With r2SCAN, we obtain for Ba2Pt2In (C2/c) a modulus of rigidity (G) of 22 GPa and a Young modulus of 59 GPa.
Calculations on As2TeS2 (P2_1/c, #14) with r²SCAN+rVV10 yield an average volume per atom of 25.9 Å3/atom.
Calculations on olivine magnesium orthosilicate (ion: Mn2+) with a hybrid's calculation of manganese's light (HSE06 ΔSCF on r²SCAN+U's structure, scaled to measurement) yield a Mn²⁺ photoluminescence (PL) energy of 1.9 eV.
Calculations on the (100) surface of Rb2PdSi5S12 (P4/n) with r2SCAN yield an E_surf of 0.09 J/m^2.
With r2SCAN, we obtain for Lu3Ga5O12 garnet a crystal density of 7.85 g/cc, a decomposition energy (negative if stable) of -24 meV/atom and an atomization energy per atom of 5.85 eV atom⁻¹.
Calculations on silver(II) sulfate (P2_1/m, #11) with r2SCAN yield a heat of formation of -1.00 eV atom⁻¹.
With r2SCAN, we obtain for Ti2ZnO (20-21) (P6_3/mmc, #194) an E_surf of 1.57 J/m^2.
With r2SCAN, we obtain for Cu2NiIn (Pmmn) an average volume per atom of 13.3 Å3/atom.